Task: estimate the PET-OMat-S (machine-learned potential) result for ordered Hg0.5Cd0.5S0.5Te0.5 in R3m (remark: without LO-TO splitting).
Answer: highest Γ-point phonon frequency 255 cm⁻¹

Task: estimate the MS2 result for Zr5C2N3 in R-3m.
Answer: density of states within about 0.2 eV of the Fermi energy 0.244 states/eV per atom

Q: What does rSCAN give for LuAlN2 in P4/mmm (on the lattice of GaAlN2)?
A: The computed electronic band gap is 0.00 eV.

As measured, ZrV2 (Fd-3m) has a Young's modulus of 54.5 GPa (resonant ultrasound spectroscopy).
Task: estimate the DFT (PBE) result for C15 ZrV2 in Fd-3m.
Answer: density of states within about 0.2 eV of the Fermi energy 2.063 states/eV per atom, Hill shear modulus 8.72 GPa, aggregate Young's modulus Y (VRH) 25.64 GPa, elastic stiffness constant C11 154.8 GPa, elastic stiffness constant C12 131.9 GPa and elastic stiffness constant C44 7.26 GPa

Task: estimate the DFT (PBE) result for Ag2ZnSiSe4 in P1.
Answer: computed electronic band gap 0.50 eV

Task: estimate the PET-OMAD-S (machine-learned potential) result for GaBP2 in R3m (-1% biaxial strain in the (0001) plane).
Answer: atomic volume 15.3 Å³/atom

Q: What does vdW-DF2 give for AgH4AsO4 in P2/m (remark: doubtful: it includes the strain energy of another functional's geometry)?
A: The formation energy per atom is -0.76 eV atom⁻¹.

Q: What does DFT (PBE) give for HfSiO4 (hafnium(IV) silicate) in Ima2 (at 3 GPa)?
A: The average electron effective mass is 0.65 m_e.